{"compound": "TiV2S6", "space_group": "P-31m", "method": "LDA", "mean density of states in a window of roughly ±0.2 eV centred on E_F [states/eV per atom]": 0.681, "spin polarization ratio near the Fermi energy [%]": 14.82, "maximum local spin moment [μB]": 0.460}
{"compound": "WTa₂Si₂C₅", "space_group": "R3m, rhombohedral", "method": "PET-OMAD-S (machine-learned potential)", "incompressibility [GPa]": 216}
{"compound": "Pu2C3-type Y₂C₃", "system": "-2% [110] uniaxial strain", "method": "r2SCAN", "calculated electronic band gap [eV]": 0.00, "expt.": "unstrained Y2C3 (I-43d): band gap = 0 eV (a metal, no gap)"}
{"compound": "PdSiSe", "space_group": "Pca2₁, orthorhombic", "system": "lattice fixed to that of PdSiS", "method": "PET-MAD-S 1.6 (machine-learned potential)", "incompressibility [GPa]": 167}
{"compound": "Y₂PtZn", "space_group": "P4/mmm, tetragonal", "method": "SevenNet-l3i5 (machine-learned potential)", "remark": "without LO-TO splitting", "highest-frequency Γ mode without LO–TO splitting [cm^-1]": 175}
{"compound": "C₁₀H₆N₂O₂", "space_group": "P1̄, triclinic", "method": "PET-OMAD-S+D3(BJ) (machine-learned potential)", "atomic volume [Å^3/atom]": 10.5, "expt.": "volume = 11.17 Å³/atom (293 K, diffraction)"}
{"compound": "AgAlSTe", "space_group": "I2₁2₁2₁, orthorhombic", "method": "PET-OMat-S (machine-learned potential)", "lowest optical-branch frequency at the BZ center (negative for an imaginary mode) [cm^-1]": 18.51}
{"compound": "Ti2MoCo", "space_group": "Fm-3m", "method": "PBEsol", "formation energy per atom [eV per atom]": -0.28}
{"compound": "Sc₂W₂BC₂", "space_group": "P1, triclinic", "system": "-1.6% (001) biaxial strain", "method": "r2SCAN", "mean density of states in a window of roughly ±0.4 eV centred on E_F [states/eV per atom]": 0.388, "strain energy E_s [meV atom⁻¹]": 8.896, "average in-plane stress (tensile positive) [GPa]": -6.821}
{"compound": "spinel NiRh₂S₄", "method": "PBEsol", "formation energy per atom [eV per atom]": -0.56}
{"compound": "γ′-NbCo₃", "system": "-1.6% [001] uniaxial strain", "method": "r2SCAN", "atomic volume [Å^3/atom]": 11.6}
{"compound": "Ta₂MoAl₇Co", "space_group": "Cm, monoclinic", "method": "HISS", "mean density of states in a window of roughly ±0.4 eV centred on E_F [states/eV per atom]": 0.269}
{"compound": "Cd₄Co", "space_group": "Ibam, orthorhombic", "method": "HSE12", "calculated electronic band gap [eV]": 0.00}
{"compound": "Ag₂ZnSiSe₂Te₂", "space_group": "C2, monoclinic", "system": "-2% [100] uniaxial strain", "method": "PBEsol", "remark": "doubtful: the gap is so narrow that the bands may be inverted", "hole effective mass (harmonic mean over directions) [mₑ]": 0.520}
{"compound": "Al3Ga4N4P3", "space_group": "Imm2", "system": "+3% uniaxial strain along [010]", "method": "rev-vdW-DF2", "atomic volume [Å^3/atom]": 15.0}
{"compound": "LiGaCl₃Br", "space_group": "P1, triclinic", "method": "PBEsol", "remark": "doubtful", "hole effective mass (harmonic mean over directions) [mₑ]": 3.331}